{"compound": "Zn2STe", "space_group": "P-4m2", "method": "HSEsol", "computed direct band gap [eV]": 1.802}
{"compound": "GeC", "space_group": "R-3m", "method": "HSE06@PBE", "computed direct band gap [eV]": 2.650}
{"compound": "TiSi2C3", "space_group": "I-4m2, no. 119", "system": "(001) plane strained biaxially by +1%, remaining dimensions unchanged", "method": "DFT-HSE06", "computed direct band gap [eV]": 1.723}
{"compound": "zinc-blende boron phosphide", "space_group": "F-43m, no. 216", "measured": "BP (F-43m): smallest direct gap = 4.25 eV (film, photo- and electroreflectance)", "method": "DFT-PBE", "computed direct band gap [eV]": 3.395}